When Pd6NiBi in P4/mmm (-2% uniaxial strain along [001]) is calculated with HSE, the density of states within about 0.2 eV of the Fermi level is 0.402 states/eV per atom, the spin polarisation near the Fermi level is -22.64 % and the largest spin moment on one atom is 1.526 μB.

When Ga₂ZnW in I-4m2, No. 119 is calculated with GGA-PBEsol (remark: without LO-TO splitting), the highest zone-center phonon is 240 cm-1.

When Al₂CaAs₂ in P6₃/mmc, No. 194 (in the unit cell of CaTl₂As₂) is calculated with HSE03, the theoretical band gap is 0.20 eV.

We ran DFT-LDA on NbTaHf₅C₃ in P3m1, No. 156 and found that its density of states within about 0.2 eV of the Fermi level is 0.598 states/eV per atom.

When InYSe2 in C2/c is calculated with r²SCAN, the theoretical band gap is 0.00 eV.

When ordered Ge₀.₂₅Si₀.₇₅ in Pmmn, No. 59 is calculated with MACE-MPA-0 (machine-learned potential), the volume is 21.1 Å³/atom.

When PtAuSb2 in P-3m1 is calculated with rMS-RPBEl, the volume is 22.1 Å³/atom.

We ran SCAN0 on stannite Cu2CdSnS4 in I-42m (+0.5% uniaxial strain along [110]) and found that its theoretical band gap is 2.00 eV. Measurements on unstrained Cu2CdSnS4 (tetragonal, I-42m) find a band gap of 1.39 eV.

We ran RPA@r²SCAN on Sr2ZnH6 in P-3m1 (remark: doubtful: it includes the strain energy of another functional's geometry) and found that its formation energy is -0.40 eV/atom.

We ran GGA-PBEsol on ZnPbSe₂ in P4/mmm, No. 123 (remark: without LO-TO splitting) and found that its highest zone-center phonon is 162 cm-1.

We ran GGA-PBEsol on Al₃GaMn in Imma, No. 74 (+0.75% equibiaxial strain in (001)) and found that its density of states within about 0.2 eV of the Fermi level is 0.426 states/eV per atom, its spin polarisation near the Fermi level is -1.54 %, its largest spin moment on one atom is 0.691 μB, its energy relative to the unstrained cell is 1.283 meV/atom and its mean in-plane stress, positive in tension is 1.857 GPa.

When C₂H₆N₁₀S₂ in P-1, No. 2 is calculated with PBE0-1/3, the theoretical band gap is 4.79 eV.

We ran WC on SRO (SrRuO₃) in P6₃mc, No. 186 (pressure: 10 GPa) and found that its theoretical band gap is 0.00 eV. In the lab, SrRuO3 (Pnma) at ambient pressure shows a band gap of 0 eV (a metal, no gap).

When Ca3MgFe2O9 in P-3m1 is calculated with PBEsol+DMFT, the largest lasting moment of a d shell in the paramagnet is 2.803 μB and the largest instantaneous moment of a d shell is 3.075 μB.

When ordered Si₀.₃Ge₀.₇ in I-4m2, No. 119 is calculated with r²SCAN, the volume is 21.9 Å³/atom.

When CS14 in R-3m (at 6 GPa) is calculated with HSE06+D3(BJ), the theoretical band gap is 3.02 eV.

When GaAu₂Mg in Fm-3m, No. 225 (in the unit cell of MgAu₂Al) is calculated with r²SCAN (remark: doubtful), the mean Fermi velocity is 12.24 10⁵ m/s.

We ran r²SCAN+D3(BJ) on Ga₂InNAs₂ in Imm2, No. 44 (remark: doubtful: it includes the strain energy of another functional's geometry) and found that its formation energy is -0.22 eV/atom.

We ran mBEEF on RuKF₂Cl₂ in P4/mmm, No. 123 and found that its density of states within about 0.2 eV of the Fermi level is 0.440 states/eV per atom, its spin polarisation near the Fermi level is -99.63 % and its largest spin moment on one atom is 0.838 μB.

When germanium(IV) sulfide (GeS₂) in P4₂/nmc, No. 137 (pressure: 3 GPa) is calculated with r²SCAN50, the theoretical band gap is 5.16 eV. In the lab, GeS2 (amorphous) at ambient pressure shows an optical gap of 3.07 eV (298 K, Tauc gap).

When Pb₅Ba₃O₈ in I4mm, No. 107 is calculated with r²SCAN, the volume is 20.2 Å³/atom.

We ran r²SCAN+D3(BJ) on C₁₀H₁₈Br₂N₄S₂Sn in P-1, No. 2 and found that its longest distance from Br to its first shell of neighbours is 2.358 Å.

We ran GGA-PBEsol on GaCo₃Mn₂S₈ in R-3m, No. 166 (remark: not the ground state) and found that its magnetic moment is 0.64 μB/atom.

When PdAg2Cu3Sn6 in P3m1 is calculated with HSE, the theoretical band gap is 0.00 eV.